{"formula": "cubic perovskite LaGaO3", "case": "under 2 GPa pressure", "xc": "PBEsol+SOC", "calculated electronic band gap [eV]": 3.33, "observed": "LaGaO3 (Pnma) at ambient pressure: band gap 4.4 eV"}
{"formula": "orthorhombic Zr3TiN2", "sg": "Imma, No. 74", "case": "Imm2-type ordering", "xc": "LDA", "heat of formation [eV/atom]": -1.67}
{"formula": "monoclinic In2AlPAs2", "sg": "Cm, No. 8", "case": "uniaxial strain ∥ [010]: +1.6%, transverse dimensions constant", "xc": "vdW-DF", "reciprocal of the direction-averaged inverse hole effective mass [m₀]": 0.165}
{"formula": "In2GaAsSb2", "sg": "Pm", "xc": "PET-MAD-S 1.6 (machine-learned potential)", "cell volume per atom [Å^3/atom]": 30.7}
{"formula": "hexagonal close-packed Cd", "xc": "WC", "mean density of states in a window of roughly ±0.2 eV centred on EF [states/eV per atom]": 0.270}
{"formula": "Sc3AlN4", "sg": "C2/m", "xc": "r2SCAN", "calculated direct band gap [eV]": 0.769}
{"formula": "trigonal Sn5S7Se3", "sg": "P3m1, No. 156", "case": "P3m1 ordering, 20% unlike pairs", "xc": "r2SCAN+D3(BJ)", "cell volume per atom [Å^3/atom]": 23.9}
{"formula": "t-Te", "case": "biaxial ε∥ = +1%, (0001) plane", "xc": "PBE", "total energy per atom referenced to zero strain [meV/atom]": 0.425, "mean in-plane stress σ∥ (positive = tensile) [GPa]": 0.213}